## CaGa2 intermetallic in #166
PBEsol results
enthalpy of formation: -0.22 eV per atom
expt.: CaGa2 (P63/mmc): formation enthalpy -116 kJ/mol (give or take 0.05, at 298 K, by liquid-gallium solution calorimetry)

## titanium niobium hydride (Ti3NbH8) in #221
PBEsol results
enthalpy of formation: -0.55 eV per atom

## Ir3Pt in Pm-3m
PBEsol results
enthalpy of formation: 0.09 eV per atom

## yttrium gallium nitride (YGaN2) in #115
PBEsol results
enthalpy of formation: -0.91 eV per atom

## Ta2VN3 in P-6m2
r2SCAN results
remark: doubtful: it includes the strain energy of another functional's geometry
enthalpy of formation: -1.31 eV per atom

## NiAgCu2 intermetallic in #139
PBE results
enthalpy of formation: 0.12 eV per atom

## LaRh2B2C in #139
TPSS results
remark: doubtful: it includes the strain energy of another functional's geometry
enthalpy of formation: -0.61 eV per atom

## NiAgIr2 intermetallic in #123
LDA results
enthalpy of formation: 0.40 eV per atom

## L21 MgNi2Sn
PBEsol results
enthalpy of formation: -0.29 eV per atom

## Cs2AgSbCl6 double perovskite
PBEsol+D3 results
remark: doubtful: it includes the strain energy of another functional's geometry
enthalpy of formation: -1.46 eV per atom

## BaAlGa intermetallic in #187
r2SCAN results
enthalpy of formation: -0.44 eV per atom

## cadmium telluride (CdTe)
PBEsol results
enthalpy of formation: -0.38 eV per atom
expt.: formation enthalpy -100.8 kJ/mol, or -0.5224 eV/atom (zincblende, 300 K)

## ordered Sc0.5Ga0.5N in #160
LDA results
remark: doubtful: it includes the strain energy of another functional's geometry
enthalpy of formation: -1.33 eV per atom

## AgNiAl3 intermetallic in #156
PBEsol results
enthalpy of formation: -0.33 eV per atom

## vanadium zirconium nitride (VZr2N3) in #139
r2SCAN results
remark: not the ground state; doubtful
enthalpy of formation: -1.70 eV per atom

## beta-Li3Sb
PBEsol results
enthalpy of formation: -0.65 eV per atom

## ScCuAs2 in P4/nmm
PET-OMAD-S (machine-learned potential) results
enthalpy of formation: -0.76 eV per atom

## C15 HfZn2
PET-MAD-S 1.6 (machine-learned potential) results
enthalpy of formation: -0.27 eV per atom

## LaZn5 intermetallic in #191
optB88-vdW results
enthalpy of formation: -0.33 eV per atom
expt.: formation enthalpy -188 kJ/mol (give or take 0.039, at 298 K, by solution calorimetry in tin)

## lanthanum yttrium copper oxide (LaYCu2O4) in #10
PBEsol results
remark: doubtful: it relaxed to a cell whose proportions differ from the given one's by over 8%
enthalpy of formation: -2.36 eV per atom

## lead silver sulfide (PbAg2S2) in #164
LDA results
remark: doubtful: it includes the strain energy of another functional's geometry
enthalpy of formation: -0.26 eV per atom

## ordered CuI0.75Cl0.25 in #215
PBEsol results
enthalpy of formation: -0.30 eV per atom

## NaNGeO in #160
LDA results
enthalpy of formation: -0.45 eV per atom

## rocksalt CdSe
AM05 results
enthalpy of formation: -0.49 eV per atom
expt.: CdSe (α, P63mc): formation enthalpy -139 kJ/mol (298.15 K, from vapour pressure at 813-1013 K, Knudsen effusion)